1. Sn2PtS3Se3 (P3m1), P_Se center (site 1 of 3), 1 out of 12: PBEsol+SOC (remark: doubtful: the moment doesn't fit the electron count, so bands are partly filled on this k-mesh) total magnetic moment per cell 0.529 μ_B, maximum site-projected spin moment 0.097 μ_B, maximum absolute local orbital moment 0.007 μ_B
2. Heusler NbRu2Al, Pt_Al center, 1 out of 8: PBEsol energy of substitution 2.35 eV
3. Cu2ZnSnSe2Te2 (Fmm2), V_Se^0 center, relative to the pure elements, supercell of 32 atoms: PBEsol energy of formation 1.89 eV
4. Ti3MoRh (Cmcm): r2SCAN average volume per atom 15.4 Å^3/atom
5. Mg5ZnO6(110) surface (P-4m2), d_slab = 4.0 Å: HLE16 valence band maximum below the vacuum level 5.84 eV
6. HfGaAl (P4/nmm), Sn substituting for Ga, 1 in 8: HSE06 N(E) within ~0.4 eV of EF 0.356 states/eV per atom
7. MgTl2SnTe4 (I-42m), Ga_Sn center, 1 out of 4: HSE06 calculated largest Eg near the Fermi energy 0.853 eV, calculated electronic gap between occupied and empty levels 0.000 eV
8. AgFeO2 (C2/c), (001) surface, 7.4 Å film: HISS (remark: doubtful: the run may have ended in a false, metastable or unconverged electronic or spin state) maximum site-projected spin moment 2.599 μ_B
9. LaSeO3F(010) surface (P2_1/m), d_slab = 3.7 Å: r2SCAN calculated minimum direct band gap 4.253 eV
10. Mg2SiO4 (dimagnesium silicate) (P-3m1), Nb_Mg center (site 2 of 2), 1 out of 12: optB88-vdW total magnetic moment per cell 3.001 μ_B, maximum site-projected spin moment 2.055 μ_B
11. MgHg2SeTe2(010) surface (Cm), d_slab = 6.8 Å: HISS+SOC calculated minimum direct band gap 2.187 eV
12. Na2PtS2(010) surface (Immm), d_slab = 13.2 Å: rev-vdW-DF2 valence band maximum below the vacuum level 4.81 eV
13. K2RuF6 (P-3m1), neutral O interstitial, 27-atom cell: HSE06 total magnetic moment per cell 5.026 μ_B, maximum site-projected spin moment 1.501 μ_B
14. W2Mo3S6Se4 (Cm), V_W^0 center (next to 3 S and 3 Se), relative to the pure elements, supercell of 30 atoms: PBEsol (remark: doubtful: it includes the strain energy of another functional's geometry) energy of formation 5.86 eV
15. alpha-dirubidium telluride(010) surface (Pnma), d_slab = 5.5 Å: HSE06 surface energy 0.15 J/m2
16. WReSe4 (Pmmn), nanosheet, 3 monolayers: HSE06+D3(BJ) E_vac − EF 4.28 eV
17. CdZn3S3Se(010) surface (Cm), d_slab = 5.9 Å: HSE06 surface energy 0.40 J/m2
18. HfO2 (hafnium(IV) oxide) (Pbcn): HSE06 average volume per atom 12.3 Å^3/atom [lab value: HfO2 (P21/c): volume = 11.53 Å³/atom (diffraction)]
19. PtTe5(100) surface (P2/m), d_slab = 10.2 Å: r2SCAN+SOC N(E) within ~0.2 eV of EF 0.549 states/eV per atom
20. Pd12AuSn3 (P4/mmm), Co_Pd center (site 2 of 5), 1 out of 24: PET-OMat-S (machine-learned potential) energy of substitution 1.20 eV
21. modified-fluorite ruthenia: r2SCAN+SOC N(E) within ~0.4 eV of EF 0.512 states/eV per atom
22. B4PAs2Sb(010) surface (Cm), d_slab = 3.4 Å: HISS+SOC EA 3.88 eV
23. InGa4As4Sb (Cm), neutral In-on-As antisite (site 2 of 4), 30-atom cell, from the pure elements: PET-OMat-S (machine-learned potential) energy of formation 1.96 eV
24. Cs4CrSe2S2 (C2): HSE06 average volume per atom 39.6 Å^3/atom
25. stibioclaudetite (SbAsO3), Pb_Sb center, 1 out of 8: rVV10 total magnetic moment per cell 1 μ_B, maximum site-projected spin moment 0.136 μ_B
26. CrSi (chromium monosilicide) (P4/nmm): r2SCAN a-axis length 3.006 Å, c-axis length 5.119 Å
27. NiBi4 (P4/nbm), (100) surface, 9.7 Å film: r2SCAN E_vac − EF 3.75 eV
28. ScIn2AlN4 (P2/m), C substituting for N (next to 2 Al, 3 In and 1 Sc), 1 in 16: LDA (remark: doubtful: it includes the strain energy of another functional's geometry) energy of substitution 3.85 eV
29. NiPtAg4Cu10 (Pm): BLYP (remark: doubtful: it includes the strain energy of another functional's geometry) ΔE_mix vs. R3m NiAg2Cu5 and R3m PtAg2Cu5 -9.111 meV atom⁻¹
30. TiNi4P2 (P42/mnm): BEEF-vdW N(E) within ~0.4 eV of EF 0.800 states/eV per atom
31. SrCu2As2 (P4/nmm), (100) surface, 8.5 Å film: HSE12s N(E) within ~0.2 eV of EF 0.415 states/eV per atom
32. MoNiP (Pnma), substitutional vanadium on the molybdenum site, 1 out of 8: PBEsol+DMFT max. long-lived d moment (PM state) 0.743 μ_B, largest instantaneous d-shell magnetic moment 2.011 μ_B